| formula | symmetry | system | expt. | functional | remark | result |
|---|---|---|---|---|---|---|
| RuMoTaTi | #216 | - | - | r2SCAN+SOC | - | N(E) within ~0.4 eV of EF 0.657 states/eV per atom |
| TiLa3Sb5 | #193 | Hf_Ti center, substituted fraction x = 1/4 | - | HISS | doubtful | N(E) within ~0.4 eV of EF 0.244 states/eV per atom |
| hexagonal TaB2 | - | - | - | vdW-DF3-opt1 | - | N(E) within ~0.4 eV of EF 0.315 states/eV per atom |
| Ir2Si | #62 | Ni_Si center, substituted fraction x = 1/8 | - | r2SCAN | - | N(E) within ~0.4 eV of EF 0.552 states/eV per atom |
| CuHf2As4 | #115 | Ag_Cu center, substituted fraction x = 1/4 | - | SOGGA | - | N(E) within ~0.4 eV of EF 0.233 states/eV per atom |
| Zr2V3Ir | P63/mmc | Hf substituting for Zr, 25% Hf | - | TM | - | N(E) within ~0.4 eV of EF 1.007 states/eV per atom |
| In4AuIrSr2 | #38 | neutral Va_Au center, 32-atom supercell | - | PBEsol | - | N(E) within ~0.4 eV of EF 0.496 states/eV per atom |
| B2 AlCo | - | - | - | TASK | - | N(E) within ~0.4 eV of EF 0.433 states/eV per atom |
| PtLa2Ge3 | #25 | - | - | r2SCAN+SOC | - | N(E) within ~0.4 eV of EF 0.426 states/eV per atom |
| Pd2SeS3 | #4 | Bi_Se center, substituted fraction x = 1/4 | - | HSE06 | - | N(E) within ~0.4 eV of EF 0.150 states/eV per atom |
| WIrO5 | #38 | neutral Va_Ir center, 28-atom supercell | - | HSE06 | - | N(E) within ~0.4 eV of EF 0.173 states/eV per atom |
| Pd2TeSeI4 | #6 | - | - | rev-vdW-DF2 | - | N(E) within ~0.4 eV of EF 0.283 states/eV per atom; alloy formation enthalpy from the P21/m parent compounds PdTeI2 and PdSeI2 5.791 meV/atom |
| AlGa2N2As | #156 | S_As center (next to 1 Al and 3 Ga), with 25% sulfur | - | PBEsol | doubtful: the cells may differ in a second way, such as a distortion that only some of them made, so their differences needn't come from the stated change | N(E) within ~0.4 eV of EF 0.187 states/eV per atom |
| Ti5Co2 | P-1 | Ta substituting for Ti (12-fold site), 1 in 20 | - | MS-B86bl | - | N(E) within ~0.4 eV of EF 0.952 states/eV per atom |
| D019 Co3W | - | Sb_Co center, substituted fraction x = 1/18 | - | r2SCAN | - | N(E) within ~0.4 eV of EF 0.650 states/eV per atom; spin polarization around the Fermi energy 12.54 %; total magnetization of the cell 9.889 μB; maximum site-projected spin moment 1.080 μB |
| Zn6AuPt2 | #12 | Ga_Zn center (next to 3 Au, 4 Pt and 5 Zn), substituted fraction x = 1/24 | - | HSE06 | - | N(E) within ~0.4 eV of EF 0.223 states/eV per atom |
| AlGa2 | #123 | neutral Al_i center, 54-atom supercell | - | GAM | - | N(E) within ~0.4 eV of EF 0.377 states/eV per atom |
| ZnK3F6 | #87 | - | - | HSE06 | - | N(E) within ~0.4 eV of EF 0.519 states/eV per atom |
| Cu2Pt3 | #166 | - | - | SCAN+rVV10 | - | N(E) within ~0.4 eV of EF 0.789 states/eV per atom |
| BiSn5Y8 | #82 | neutral Bi_Y center (site 1 of 2), 28-atom supercell | - | PBEsol | - | N(E) within ~0.4 eV of EF 0.581 states/eV per atom |
| Co4Ba3Ge4 | #217 | neutral Co_i center, 33-atom supercell | - | HISS | doubtful: a missing or small moment may come from starting with too little spin, or none | N(E) within ~0.4 eV of EF 0.484 states/eV per atom |
| Sr3Fe2O7 | I4/mmm | - | ordered moment = 3.58 μB (for Fe, give or take 0.11, the in-plane moment of an elliptical helix, smaller along c, at 10 K, by neutron diffraction, on a single crystal) | optB88-vdW | - | N(E) within ~0.4 eV of EF 0.279 states/eV per atom; spin polarization around the Fermi energy -38.67 %; maximum site-projected spin moment 2.605 μB |
| NiGe2 | #225 | - | - | r2SCAN | - | N(E) within ~0.4 eV of EF 0.354 states/eV per atom |
| six-layer hexagonal RuBaO3 | - | Sn_Ru center (site 2 of 2), substituted fraction x = 1/6 | - | PBEsol | - | N(E) within ~0.4 eV of EF 0.618 states/eV per atom |
| Ag2Ni3Co5 | #156 | Cd_Ag center (next to 6 Ag, 3 Co and 3 Ni), with 25% cadmium | - | WC | - | N(E) within ~0.4 eV of EF 1.009 states/eV per atom; spin polarization around the Fermi energy -63.68 %; total magnetization of the cell 20.7 μB; maximum site-projected spin moment 1.730 μB |
| RhMn3N | #115 | Co_Rh center, substituted fraction x = 1/8 | - | r2SCAN | - | N(E) within ~0.4 eV of EF 0.456 states/eV per atom; spin polarization around the Fermi energy -3.19 %; total magnetization of the cell 1.135 μB; maximum site-projected spin moment 3.336 μB |
| NbTiZrN3 | #15 | neutral Nb_Zr center, 36-atom supercell | - | HSE12 | - | N(E) within ~0.4 eV of EF 0.285 states/eV per atom |
| Al2GaN2As | #156 | - | - | HISS | - | N(E) within ~0.4 eV of EF 0.061 states/eV per atom |
| Fe4Pt4Ni5 | P-1 | neutral Ni-on-Fe antisite, 26-atom cell | - | PBEsol | doubtful: it relaxed to a cell whose proportions differ from the given one's by over 8% | N(E) within ~0.4 eV of EF 0.950 states/eV per atom; spin polarization around the Fermi energy -44.40 %; total magnetization of the cell 30.34 μB; maximum site-projected spin moment 2.951 μB |
| Y8Si5As | I-4 | neutral Si vacancy (site 2 of 2), 28-atom cell | - | r2SCAN+SOC | - | N(E) within ~0.4 eV of EF 0.694 states/eV per atom |
| SnAu9Ca2 | #12 | Cd_Au center (6-fold site), substituted fraction x = 1/27 | - | r2SCAN | doubtful: the cells may differ in a second way, such as a distortion that only some of them made, so their differences needn't come from the stated change | N(E) within ~0.4 eV of EF 0.341 states/eV per atom |
| GaY5Se4 | #87 | - | - | PBEsol | - | N(E) within ~0.4 eV of EF 0.352 states/eV per atom |